Formula; Space group; System; Method; Result; lab value
LaAgOTe; P3m1; -; HSEsol; computed band gap E_g 0.26 eV; -
CuPtNiGa; F-43m; -; DFT-PBEsol; "mean density of states in a window of roughly ±0.2 eV centred on E_F 0.544 states/eV per atom; Fermi velocity averaged over the Fermi surface 5.324 10⁵ m/s"; -
SnGeSi2O8; C2; uniaxial [100] strain of -1.6%; DFT-PBEsol; "orientationally averaged effective hole mass (harmonic average) 3.403 m_e; ΔE vs. the undeformed cell 0.564 meV atom⁻¹; uniaxial stress (+ tensile, − compressive) -0.414 GPa"; -
fcc Ni; -; -; DFT (r2SCAN); elastic-constant Debye temperature T_D 515.4 K; Debye temperature = 450 K (face-centered cubic, calorimetric, low-temperature specific heat)
Sb2S3; R-3m; -; PET-MAD-S 1.6+D3(BJ) (machine-learned potential); "shear modulus (VRH average) 20.08 GPa; polycrystalline Young's modulus (Hill) 51.74 GPa; C11 84.15 GPa; C12 34.53 GPa; C13 25.87 GPa; C33 46.18 GPa"; -
La2RhCoZn2; Pnma; -; DFT-PBE; maximum spin magnetic moment on a single atom 0.000 Bohr magnetons; -
WMoN2; P-3m1; -; PET-OMAD-S (machine-learned potential); average volume per atom 9.9 Å3/atom; -
Fe2CoPdNi4; Pmmm; -; PET-OMat-S (machine-learned potential); bulk modulus B 172 GPa; -
MgZnO2; R-3m; +1.2% shear deformation between [11-20] and [1-100]; DFT-PBEsol; effective mass of electrons 0.26 m_e; -
Na4SrTe2F2; P4/mmm; -; HSE06@PBE; computed minimum direct band gap 1.588 eV; -
Mg4ZrTiO8; C2/m; -; LAK; computed band gap E_g 3.60 eV; -
Rb4GaVF12; P-3m1; uniaxial [0001] strain of -3%; PET-MAD-S 1.6 (machine-learned potential); average volume per atom 16.1 Å3/atom; -
Hf3Zr3RuN7; I4mm; -; PET-OMAD-S (machine-learned potential); lowest zone-centre optic mode frequency (negative when imaginary) 63.27 cm-1; -
layered perovskite Sr2TiO4; -; at a pressure of 6 GPa; rigid-ion Morse (force field); average volume per atom 13.2 Å3/atom; Sr2TiO4 (I4/mmm) at ambient pressure: volume = 13.58 Å³/atom (diffraction)
Ir4SiGe; P-6m2; -; PET-OMat-S (machine-learned potential); average volume per atom 14.4 Å3/atom; -
Ca2ZnGe3H2; Pm; -; DFT-PBEsol; average volume per atom 17.5 Å3/atom; -